Relaxed structures from a DFT study of SiGe (F-43m) with Cd on 6.25% of the Ge sites (1.5×10²¹ cm⁻³); ordered alloy, periodic array of neutral dopants, at the undoped r2SCAN lattice

They can include metastable forms, forms that only their symmetry keeps from distorting, and reference structures, such as a clean host or a free molecule. Many lattices were held, and may come from another functional.

A doped cell (CdGe15Si16, net moment 0.9 μB), relaxed in r2SCAN on the undoped crystal's lattice:
{"group": "I-43m", "cell": {"a": 11.094}, "sites": [["Cd", "2a", 0, 0, 0], ["Ge", "6b", 0, 0, 0.5], ["Ge", "24g", 0.0009, 0.2515, 0.2515], ["Si", "8c", 0.1306, 0.1306, 0.1306], ["Si", "24g", 0.1237, 0.1237, 0.6257]]}

A doped cell (CdGe15Si16), relaxed in r2SCAN on the undoped crystal's lattice:
{"group": "I-43m", "cell": {"a": 11.094}, "sites": [["Cd", "2a", 0, 0, 0], ["Ge", "6b", 0, 0, 0.5], ["Ge", "24g", 0.0008, 0.2514, 0.2514], ["Si", "8c", 0.1303, 0.1303, 0.1303], ["Si", "24g", 0.1237, 0.1237, 0.6255]]}
